Simulation summary

## Ge₂SiN₄ in I-42d, uniaxial strain ∥ [001]: +2%
PET-OMAD-S (machine-learned potential) results
volume: 10.8 Å³/atom

## L12 trinickel silicide, (110) plane strained biaxially by +2%
GGA-PBEsol results
volume: 10.6 Å³/atom

## AuAgNi₈La₄Sb₆ in I-42m
GGA-PBEsol results
volume: 19.2 Å³/atom

## dimanganese trisulfide in R-3c, at p = 4.5 GPa
GGA-PBEsol results
volume: 13.9 Å³/atom

## TiMo2TaS8 in P-6m2, -0.8% uniaxial strain along [1-100]
r2SCAN+D3(BJ) results
volume: 18.5 Å³/atom

## Al₃Co₂W₃ in P-62m, (11-20) plane strained biaxially by -2.4%
EAM (force field) results
remark: doubtful: the cells may differ in a second way, such as a distortion that only some of them made, so their differences needn't come from the stated change
volume: 16.0 Å³/atom

## potassium chloroaurate in P2₁/c
GGA-PBEsol results
volume: 27.8 Å³/atom
experiment: volume = 27.61 Å³/atom (diffraction)

## FeCo3Al2 in P4/mmm
GGA-PBEsol results
volume: 11.2 Å³/atom